Computed values

crystal  symmetry  case  method  remark  atomic volume [Å^3/atom]  experiment
NiAuPd3In  P-6m2  -  DFT-r2SCAN  -  15.7  -
tetragonal BaCd$_4$GeSi$_2$  P4/mmm  -  BEEF-vdW  -  24.8  -
Co2CuAl4  C2/m  -  DFT-PBEsol  -  13.4  -
tetragonal PbSe$_2$Zn  I$\bar{4}$2d  -  PET-OMAD-S (machine-learned potential)  -  26.5  -
hexagonal AsAuSr  P$\bar{6}$m2  1.5 GPa  PET-MAD-S 1.6 (machine-learned potential)  -  24.2  -
rhombohedral CH$_6$BF$_4$N$_3$  R3m  6 GPa  PET-OMat-S+D3(BJ) (machine-learned potential)  -  7.4  CH6BF4N3 (R3m) at ambient pressure: volume 9.73 Å³/atom (diffraction)
rhombohedral CHgN$_2$  R$\bar{3}$m  -  WC  -  14.0  CHgN2 (P21/c): volume 15.25 Å³/atom (diffraction)
orthorhombic As$_4$Tb$_3$Zr  Cmmm  -  DFT-PBEsol  -  22.5  -
Fe2TlTe3  Cmcm  spins parallel  DFT-PBEsol  -  25.2  -
orthorhombic Al$_8$Cu$_3$Nb  C222  12 GPa  MACE-MPA-0 (machine-learned potential)  -  14.6  -
Fe3CoSi4  R3  -  DFT-r2SCAN  doubtful  10.8  -
monoclinic NiSe$_2$  C2/m  -  DFT-r2SCAN  -  17.9  NiSe2 (Pa-3): volume 17.65 Å³/atom (diffraction)
tetragonal IrPbRhSc$_3$  P4mm  -  DFT-r2SCAN  -  19.4  -
monoclinic BaS$_4$SnSr  P2$_1$/m  -  DFT-r2SCAN  -  28.8  -
Ruddlesden–Popper O$_7$Ru$_2$Sr$_3$  I4/mmm  +1% (110) biaxial strain  DFT-r2SCAN  -  13.3  unstrained O7Ru2Sr3 (I4/mmm): volume 12.96 Å³/atom (diffraction)
monoclinic C$_{10}$H$_{10}$F$_6$ClN$_2$P  C2/m  -  HSE06+D3  -  11.7  -
Sc5GeTe4  I4/m  -  DFT-r2SCAN  -  24.8  -
tetragonal HgLiRbTe$_2$  I$\bar{4}$m2  -  DFT-r2SCAN  -  32.6  -
Cs4Se2TeS3  P1  P1 order with 75% unlike pairs  DFT-HSE06  -  39.5  -
rhombohedral BiCuIn$_2$  R3m  -  DFT-r2SCAN  -  24.7  -
cubic OTi  Fm$\bar{3}$m  -  LAK  -  10.1  volume 9.89 Å³/atom (diffraction)
antiperovskite InLa$_3$N  Pm$\bar{3}$m  +4.5% (001) biaxial strain  DFT-r2SCAN  -  28.9  unstrained InLa3N (Pm-3m): volume 26.96 Å³/atom (diffraction)
C4H12I4N2  P-1  at 3 GPa  HSE06+D3  -  12.5  C4H12I4N2 (P-1) at ambient pressure: volume 14.74 Å³/atom (295 K, diffraction)
trigonal BeS  P$\bar{3}$m1  -  SevenNet-0+D3(BJ) (machine-learned potential)  -  16.0  -
tetragonal F  I4/m  2 GPa  PET-OMat-S+D3(BJ) (machine-learned potential)  -  13.8  -
orthorhombic AsIrLaPRu  Imm2  -  DFT-PBEsol  -  18.1  -
Hf2CS MAX phase  P63/mmc  -  DFT-PBEsol  -  14.5  -
orthorhombic Ge$_4$NbTi$_2$Zr$_3$  Amm2  -1.6% (100) biaxial strain  PET-MAD-S 1.6 (machine-learned potential)  -  17.5  -
monoclinic GaPW  C2  -  DFT-r2SCAN  -  14.4  -
orthorhombic Al$_5$Mn$_3$  Cmmm  -1.5% (001) biaxial strain  DFT-PBEsol  -  13.2  -
orthorhombic CaO$_4$Sc$_2$  Pnma  [010] axis strained uniaxially by +4.5%  DFT-PBEsol  -  11.8  unstrained CaO4Sc2 (Pnma): volume 11.80 Å³/atom (diffraction)
tetragonal CdCu$_2$O$_4$  I4$_1$/a  +3% (001) biaxial strain  DFT-r2SCAN  -  11.2  -